hexagonal Li₆CSe (space group P-6m2, No. 187)
functional: PET-OMAD-S (machine-learned potential)
V/N: 13.1 A^3/atom

GeSiO4 (space group Cmmm), -0.75% biaxial strain in the (001) plane
functional: PET-OMat-S (machine-learned potential)
V/N: 8.8 A^3/atom

zinc-blende AlAs, under uniaxial strain of -1% in the [111] direction
functional: GFN1-xTB (tight binding)
V/N: 21.6 A^3/atom
measured: unstrained AlAs (F-43m): volume 22.67 Å³/atom (diffraction)

corundum-type In₂O₃ (space group R-3c, No. 167)
functional: LAK
V/N: 13.1 A^3/atom
measured: volume 12.61 Å³/atom (diffraction)

tetragonal ZrOS, -1.5% isotropic strain within the (001) plane
functional: DFT (PBE)
V/N: 13.6 A^3/atom
measured: unstrained ZrOS (P213): volume 15.40 Å³/atom (diffraction)

spinel Sc₂CdSe₄
functional: PET-OMat-S (machine-learned potential)
V/N: 26.2 A^3/atom

rhombohedral SrCdO₂ (space group R-3m, No. 166)
functional: DFT-LDA
V/N: 14.2 A^3/atom

Fe2IrNi (space group P2/m)
functional: SevenNet-l3i5 (machine-learned potential)
remark: not the ground state
V/N: 12.0 A^3/atom

Sc2O2Te (space group I4/mmm), -2% uniaxial strain along [001]
functional: DFT (PBE)
V/N: 16.2 A^3/atom

trigonal ordered Al₀.₂₅Ga₀.₇₅Sb (space group P3m1, No. 156), pressurized to 2 GPa
functional: SevenNet-0 (machine-learned potential)
V/N: 28.9 A^3/atom

tetragonal Ba₃Hf₂SnO₉ (space group P4/mmm, No. 123)
functional: DFT (PBE)
V/N: 14.8 A^3/atom

tetragonal Ti₂Mo₂CN (space group I-4m2, No. 119)
functional: r2SCAN meta-GGA
V/N: 12.7 A^3/atom

tetragonal CrTiN₂ (space group P4/mmm, No. 123), under uniaxial strain of -2% in the [001] direction
functional: PET-OMat-S (machine-learned potential)
V/N: 9.1 A^3/atom

orthorhombic NaNbO₃ (space group Amm2, No. 38)
functional: DFT (PBEsol)
V/N: 12.4 A^3/atom
measured: NaNbO3 (Pbcm): volume 11.92 Å³/atom (diffraction)

trigonal HgCdOSe (space group P3m1, No. 156)
functional: MACE-MPA-0 (machine-learned potential)
V/N: 22.9 A^3/atom

orthorhombic AgSe₂NbO₇ (space group Cmcm, No. 63)
functional: PBE+D3(BJ)
V/N: 14.1 A^3/atom
measured: volume 14.10 Å³/atom (293 K, diffraction)

tetragonal CoNiSi₄ (space group P4/mmm, No. 123), pressurized to 1.5 GPa
functional: GFN1-xTB (tight binding)
V/N: 14.0 A^3/atom

orthorhombic SbSI (space group Pnma, No. 62), +1% isotropic strain within the (001) plane
functional: MACE-MPA-0+D3(BJ) (machine-learned potential)
V/N: 30.1 A^3/atom
measured: unstrained SbSI (Pnma): volume 29.49 Å³/atom (diffraction)

hexagonal In₂Mn₂N₃Cl₃ (space group P-6m2, No. 187)
functional: DFT (PBE)
V/N: 17.1 A^3/atom

α-Ge
functional: GFN1-xTB (tight binding)
V/N: 24.4 A^3/atom
measured: volume 22.63 Å³/atom (diffraction)

MnFe2Ge (space group R-3m), -3% biaxial strain in the (0001) plane
functional: DFT (PBE)
remark: doubtful
V/N: 11.1 A^3/atom

InB2N2Sb (space group P3m1), at 1.5 GPa
functional: r2SCAN+D3(BJ)
V/N: 11.9 A^3/atom

Zn2SeTe (space group P3m1), -1.5% biaxial strain in the (11-20) plane
functional: PBE+D3
V/N: 26.0 A^3/atom

hexagonal Sr₃AlN₃ (space group P6₃/m, No. 176)
functional: PET-OMat-S (machine-learned potential)
V/N: 19.6 A^3/atom

NiRh4Al5 (space group P4/m)
functional: PET-OMat-S (machine-learned potential)
V/N: 13.3 A^3/atom

cubic K₂AgTiF₆ (space group Fm-3m, No. 225)
functional: DFT (PBEsol)
remark: doubtful: the cells may be in different spin or electronic states, so their differences needn't come from the stated change
V/N: 16.2 A^3/atom

tetragonal Nb₃NiZn (space group I4mm, No. 107), under uniaxial strain of +1.6% in the [100] direction
functional: PET-OMAD-S (machine-learned potential)
V/N: 15.4 A^3/atom

tetragonal TaZr₂NbO₈ (space group P-4m2, No. 115), pressurized to 5 GPa
functional: PET-OMat-S (machine-learned potential)
V/N: 10.8 A^3/atom

fluorite-type CoSi₂ (space group Fm-3m, No. 225), under uniaxial strain of +2% in the [111] direction
functional: r2SCAN meta-GGA
V/N: 12.6 A^3/atom
measured: unstrained CoSi2 (Fm-3m): volume 12.87 Å³/atom (diffraction)

trigonal BaZnO₂ (space group P3₁21, No. 152)
functional: MACE-MPA-0 (machine-learned potential)
V/N: 17.6 A^3/atom
measured: volume 17.00 Å³/atom (diffraction)

A15 V₃Ga (space group Pm-3n, No. 223), spin polarisation off
functional: DFT (PBE)
V/N: 13.8 A^3/atom

fcc Ru
functional: DFT-LDA
V/N: 13.1 A^3/atom
measured: Ru (P63/mmc): volume 13.55 Å³/atom (diffraction)